Calculated properties

## TiAl3-type TaPd3
PET-MAD-S 1.6 (machine-learned potential) results
atomic volume: 15.2 Å³ per atom
experiment: volume = 15.01 Å³/atom (diffraction)

## ordered Sn0.5Ge0.5 in I-4m2, biaxial ε∥ = -0.5%, (110) plane
GFN1-xTB (tight binding) results
atomic volume: 19.9 Å³ per atom

## Li2MgPb in Fm-3m
PET-MAD-S 1.6 (machine-learned potential) results
atomic volume: 19.3 Å³ per atom
experiment: volume = 19.49 Å³/atom (diffraction)

## ordered CdSe0.5S0.5 in P-4m2, +1% uniaxial strain parallel to [100]
CHGNet 0.3.0+D3(BJ) (machine-learned potential) results
atomic volume: 26.9 Å³ per atom

## cubic germanium selenide
DFT (r2SCAN) results
atomic volume: 22.1 Å³ per atom
experiment: GeSe (Pnma): volume = 22.57 Å³/atom (diffraction)

## Cu2IrGa in Fm-3m, at 20 GPa
DFT (PBEsol) results
atomic volume: 11.9 Å³ per atom

## 1T-platinum diselenide in P-3m1
optB88-vdW results
atomic volume: 22.2 Å³ per atom
experiment: volume = 20.18 Å³/atom (diffraction)

## ordered InTe0.5S0.5 in P4/mmm
DFT (PBEsol) results
atomic volume: 25.8 Å³ per atom

## thallium arsenic selenide (Tl3AsSe3) in R3m, biaxial ε∥ = -2%, (10-10) plane
PET-MAD-S 1.6 (machine-learned potential) results
atomic volume: 30.1 Å³ per atom
experiment: unstrained Tl3AsSe3 (R3m): volume = 28.50 Å³/atom (diffraction)

## MgZnO2 in P3m1, P3m1 order with 50% unlike pairs
PBE+D3(BJ) results
atomic volume: 12.0 Å³ per atom

## Ag2CuSn in P3m1
DFT (PBEsol) results
atomic volume: 17.6 Å³ per atom

## GdCuSb2 in P4/nmm, biaxial ε∥ = -0.5%, (100) plane
CHGNet 0.3.0 (machine-learned potential) results
atomic volume: 23.2 Å³ per atom

## AsSbSeTe2 in R3m
DFT-LDA results
atomic volume: 26.7 Å³ per atom

## LaPt5 in P6/mmm, biaxial ε∥ = +3%, (0001) plane
SevenNet-l3i5 (machine-learned potential) results
atomic volume: 19.8 Å³ per atom
experiment: unstrained LaPt5 (P6/mmm): volume = 18.42 Å³/atom (diffraction)

## MnRh in Pm-3m, -2% biaxial strain in the (001) plane
DFT (PBEsol) results
atomic volume: 13.1 Å³ per atom
experiment: unstrained MnRh (Pm-3m): volume = 14.10 Å³/atom (diffraction)

## BaFe2S4 in I4/m, -1% uniaxial strain along [001]
MACE-MPA-0 (machine-learned potential) results
atomic volume: 20.6 Å³ per atom